Crystal  Symmetry  experiment  Method  Remark  Result
InSbSe₃  No. 156  InSbSe3 (Pnma): band gap 0.92 eV (optical measurement)  N12-SX  -  theoretical VBM–CBM gap 0.93 eV
InAlTe₃  No. 14  -  PET-OMAD-S (machine-learned potential)  without LO-TO splitting  highest optical phonon frequency at Γ 331 cm-1